Calculated properties

crystal & space group & system & observed & theory & remark & result \\
\hline
trigonal BaSnCO & P3m1 & at 4 GPa & - & GGA-PBE & - & mean atomic volume 20.7 Å³ per atom \\
rhombohedral LaInSeTe & R3m & - & - & MACE-MPA-0 (machine-learned potential) & - & Hill shear modulus 18.29 GPa; Hill Young's modulus E_H 45.99 GPa; c11 58.37 GPa; c12 17.19 GPa; c13 20.37 GPa; c33 51.47 GPa \\
monoclinic Ge₂SiN₄ & Cc & - & - & HSE06+D3(BJ)-ATM & - & calculated direct band gap 4.255 eV \\
W & Im-3m & - & shear modulus = 152 GPa (bcc), Young's modulus = 400 GPa (bcc), C11 = 501 GPa (cubic, single crystal, 293 K), C12 = 198 GPa (bcc, single crystal, 298 K) & optB88-vdW & - & electronic density of states near the Fermi level (within about 0.2 eV) 0.467 states/eV per atom; Fermi velocity averaged over the Fermi surface 8.075 10⁵ m/s; Hill shear modulus 147.1 GPa; Hill Young's modulus E_H 379.7 GPa; c11 511.4 GPa; c12 198.6 GPa \\
hexagonal ReB₂ & - & at 4 GPa & - & r²SCAN & - & ΔV/V -1.106 % \\
HfCl4 & P2/c & - & - & optB88-vdW & doubtful & direction-averaged hole mass m_h (harmonic mean) 1.696 m_0 \\
gamma-InSe & R3m & -1.6% uniaxial strain along [11-20] & unstrained InSe (γ, R3m): band gap = 1.29 eV & HSE06+D3(BJ)-ATM & doubtful: the step to a band edge, which was taken from another method's bands, may not hold here & calculated E_g 0.96 eV \\
trigonal Ba₂LaRu₃O₉ & P-3m1 & - & - & SCAN & doubtful: the run may have ended in a false, metastable or unconverged electronic or spin state & electronic density of states near the Fermi level (within about 0.4 eV) 0.732 states/eV per atom; maximum spin magnetic moment on a single atom 0.000 Bohr magnetons \\
CdCl2 & P-3m1 & - & CdCl2 (R-3m): band gap = 6.4 eV (single crystal, near-normal-incidence reflectance) & PBE0@PBE & - & calculated direct band gap 5.665 eV \\
Co23B3C3 & R3m & - & - & GGA-PBE & - & maximum spin magnetic moment on a single atom 2.000 Bohr magnetons \\
rhombohedral AgCrSeTe & R3m & -1.5% biaxial strain in the (0001) plane & - & GGA-PBEsol & - & strain perpendicular to the (0001) plane 1.161 % \\
orthorhombic Fe₂CoPt & Cmmm & - & - & EAM (force field) & without LO-TO splitting & maximum zone-center phonon frequency (no LO-TO splitting) 269 1/cm \\